First-principles data

monoclinic ordered Sb2S1.5Te1.5 (Cm) was studied in vdW-DF-C09, where its computed smallest direct gap equals 0.577 eV.
A film, in (11-20) orientation, of CsBiF6 (thickness ~8 Å, Cl replacing the outermost F atoms) was studied in HSE06@PBE, where its computed smallest direct gap equals 3.825 eV.
Within HSE06@PBE, a (100)-oriented surface of orthorhombic ordered Si0.5Ge0.5 (Imm2) (3.9 Å film with H-terminated surfaces) is found to have a computed smallest direct gap of 2.861 eV.
monoclinic In6Se5S (Cm) was studied in HSE06@PBE, where its computed smallest direct gap equals 0.971 eV.
Within vdW-DF-C09, a sheet of LuVAs2Cl2 (Pm) (2 layers) is found to have a computed smallest direct gap of 0.428 eV.
Within GLLB-SC, monoclinic ordered W0.5Mo0.5Te2 (C2/m) is found to have a computed smallest direct gap of 1.340 eV.
A (101)-oriented surface of defect stannite ZnGa2S4 (film thickness 18.6 Å) was studied in HSE06@PBE, where its computed smallest direct gap equals 3.010 eV.
Within LDA (VWN), a sheet of In2SeS (R3m) (1 layer) is found to have a computed smallest direct gap of 1.643 eV.
Within DFT (PBEsol), orthorhombic ordered In0.6Ga0.4P0.8As0.2 (Imm2) is found to have a computed smallest direct gap of 0.515 eV.
A (11-20)-oriented surface of trigonal ordered Mg0.5Cd0.5Se (P3m1) (film thickness 4.3 Å) was studied in HSE06@PBE, where its computed smallest direct gap equals 3.414 eV.
A (11-20)-oriented surface of trigonal InAl2N3 (P3m1) (film thickness 8.1 Å) was studied in DFT-LDA, where its computed smallest direct gap equals 1.071 eV.
The (10-10) surface of ZrSiC2 (P63mc) (8.5 Å film) was studied in PBE0@PBE, where its computed smallest direct gap equals 1.413 eV.
A (100)-oriented surface of tetragonal Sc2Se2Te (I-4m2) (film thickness 4.1 Å) was studied in DFT (PBE), where its computed smallest direct gap equals 1.266 eV.
Within DFT (PBEsol), monoclinic Ga3P2As (Cm) is found to have a computed smallest direct gap of 1.232 eV.
trigonal GeC5 (P3m1) was studied in rev-vdW-DF2, where its computed smallest direct gap equals 2.678 eV.
Within DFT (PBE), the (110) surface of HgTe (F-43m) (4.6 Å film) is found to have a computed smallest direct gap of 1.388 eV. In experiments on bulk HgTe (F-43m), the band gap is 0 eV (a semimetal, at an unstated temperature).
Within DFT-LDA, SnSi2Ge3 (I-4m2) (remark: doubtful: the gap is so narrow that the bands may be crossed or inverted) is found to have a computed smallest direct gap of 0.137 eV.
Within HSE06@PBE, trigonal CaZrO3 (P3m1) is found to have a computed smallest direct gap of 5.614 eV.
A film, in (10-10) orientation, of Li3LaBi2 (thickness ~12 Å, Ag replacing the outermost Li atoms) was studied in hybrid DFT (HSE06) (remark: doubtful: the step to a band edge, which was taken from another method's bands, may not hold here), where its computed smallest direct gap equals 0.483 eV.
The (110) surface of rock-salt SrSe (Fm-3m) (13.2 Å film) was studied in PBEsol+D3(BJ), where its computed smallest direct gap equals 1.810 eV. Experiment gives bulk SrSe (NaCl type, Fm-3m) a smallest direct gap of 4.47 eV (single crystal, 2 K, direct gap at X point).
A (10-10) film of ZnTe (about 11 Å thick, with Se for the outermost Te) was studied in DFT (PBE), where its computed smallest direct gap equals 1.397 eV.
Within DFT (PBEsol), monoclinic ordered In0.8Al0.2N (C2/m) is found to have a computed smallest direct gap of 0.832 eV.
Within DFT (PBEsol), a (11-20)-oriented surface of 3R-CuInO2 (film thickness 9.9 Å) is found to have a computed smallest direct gap of 0.296 eV.
A (11-20)-oriented surface of trigonal Ca2SbCl (P3m1) (film thickness 4.6 Å) was studied in DFT (PBE), where its computed smallest direct gap equals 1.567 eV.
A (11-20)-oriented surface of rhombohedral ZnSiN2 (R3m) (film thickness 6.1 Å) was studied in DFT (PBEsol), where its computed smallest direct gap equals 1.507 eV.
A (001)-oriented surface of cubic KH (Fm-3m) (film thickness 16.8 Å) was studied in revPBE (remark: doubtful: the cell, or its vacuum, may be too small for this result), where its computed smallest direct gap equals 3.491 eV.
Within GLLB-SC, a (10-10)-oriented surface of wurtzite MgTe (P6_3mc) (film thickness 16.0 Å) is found to have a computed smallest direct gap of 4.529 eV. Measurements on bulk MgTe (β, wurtzite, P63mc) find a band gap of 3.49 eV (direct).
A nanosheet of monoclinic In3TeSeS (Cm) (number of layers: 3) was studied in DFT-LDA, where its computed smallest direct gap equals 0.715 eV.
A (110)-oriented surface of orthorhombic TiSnS4 (Imma) (film thickness 10.0 Å) was studied in hybrid DFT (HSE06), where its computed smallest direct gap equals 1.688 eV.
Within HSE06@PBE, Pb3SnO4 (Pmm2) is found to have a computed smallest direct gap of 2.881 eV.
A (11-20)-oriented surface of rhombohedral PbSnSSe (R3m) (film thickness 4.3 Å) was studied in DFT-LDA, where its computed smallest direct gap equals 1.433 eV.
The (100) surface of In2AlSb3 (I-4m2) (4.6 Å film) was studied in DFT (PBE), where its computed smallest direct gap equals 1.052 eV.